According to r²SCAN+rVV10, Sc28InAs18Te14 (P-3m1) (no spin) has a heat of formation of -1.5 eV/atom. According to r2SCAN meta-GGA, orthorhombic TiCoNi<sub>13</sub>Zn<sub>8</sub>GaAl<sub>6</sub> (Amm2) has a heat of formation of -0.4 eV/atom. According to GGA-PBEsol, monoclinic AgAl<sub>4</sub>O<sub>7</sub> (C2/m) has a heat of formation of -2.5 eV/atom. At the r²SCAN+rVV10 level, tetragonal Mg<sub>2</sub>SnSe<sub>4</sub> (P4<sub>1</sub>22) shows a heat of formation of -1.0 eV/atom. According to rev-vdW-DF2, tetragonal Ba<sub>2</sub>HfSe<sub>2</sub>S<sub>2</sub> (I4/mmm) has a heat of formation of -2.0 eV/atom. According to r2SCAN meta-GGA, tetragonal Be<sub>2</sub>TeSe (I-42d) has a heat of formation of -0.7 eV/atom. According to r2SCAN meta-GGA, orthorhombic MoCoB (Pnma) has a heat of formation of -0.4 eV/atom. At the r2SCAN meta-GGA level, ZnSc2Se4 (Fd-3m) shows a heat of formation of -1.6 eV/atom. According to r2SCAN meta-GGA, tetragonal KAgBeSiS<sub>4</sub> (I-4) has a heat of formation of -0.9 eV/atom. According to r²SCANh, cubic Ba<sub>16</sub>LaBi<sub>8</sub>In<sub>7</sub>O<sub>48</sub> (Fm-3m) has a heat of formation of -2.2 eV/atom. At the r2SCAN meta-GGA level, tetragonal PbBi<sub>2</sub>V<sub>2</sub>MoO<sub>12</sub> (P-4) shows a heat of formation of -2.0 eV/atom. According to r2SCAN meta-GGA, hexagonal NdCo3Si2 (#191) has a heat of formation of -0.5 eV/atom. At the r2SCAN meta-GGA level, trigonal Co<sub>8</sub>NiCu<sub>6</sub> (P-3m1) shows a heat of formation of 0.0 eV/atom. Experiment gives Y2SiO5 (C2/c) a formation enthalpy of -2868 kJ/mol, or -3.716 eV/atom (high-temperature drop solution calorimetry). According to r2SCAN meta-GGA, X1 phase yttrium orthosilicate has a heat of formation of -3.6 eV/atom. At the r²SCAN+rVV10 level, orthorhombic RbSm<sub>2</sub>CuS<sub>4</sub> (Cmcm) shows a heat of formation of -1.9 eV/atom. At the r2SCAN meta-GGA level, rhombohedral Cd<sub>4</sub>PtO<sub>6</sub> (R-3c) shows a heat of formation of -1.0 eV/atom. At the r²SCAN+U level, orthorhombic CuTi<sub>2</sub>O<sub>5</sub> (Cmcm) shows a heat of formation of -2.6 eV/atom. According to r²SCAN+rVV10, rhombohedral In<sub>3</sub>Ga<sub>2</sub>As<sub>5</sub> (R3m) has a heat of formation of -0.4 eV/atom. At the r²SCAN+rVV10 level, tetragonal Ba<sub>2</sub>PdH<sub>4</sub> (I4/mmm) shows a heat of formation of -0.6 eV/atom. According to GGA-PBEsol, Pr2IrCu (P21/m) has a heat of formation of -0.4 eV/atom. At the r2SCAN meta-GGA level, V2ZnN (P63/mmc) shows a heat of formation of -0.8 eV/atom. According to r2SCAN meta-GGA, trigonal CsTi<sub>15</sub>N<sub>18</sub> (P-31m) has a heat of formation of -1.7 eV/atom. According to r2SCAN meta-GGA, tetragonal SrIr<sub>2</sub>BeB (P4/mmm) has a heat of formation of -0.6 eV/atom. According to GGA-PBEsol, orthorhombic Cs<sub>2</sub>MgSnSe<sub>2</sub>S<sub>2</sub> (P2<sub>1</sub>2<sub>1</sub>2) has a heat of formation of -1.0 eV/atom.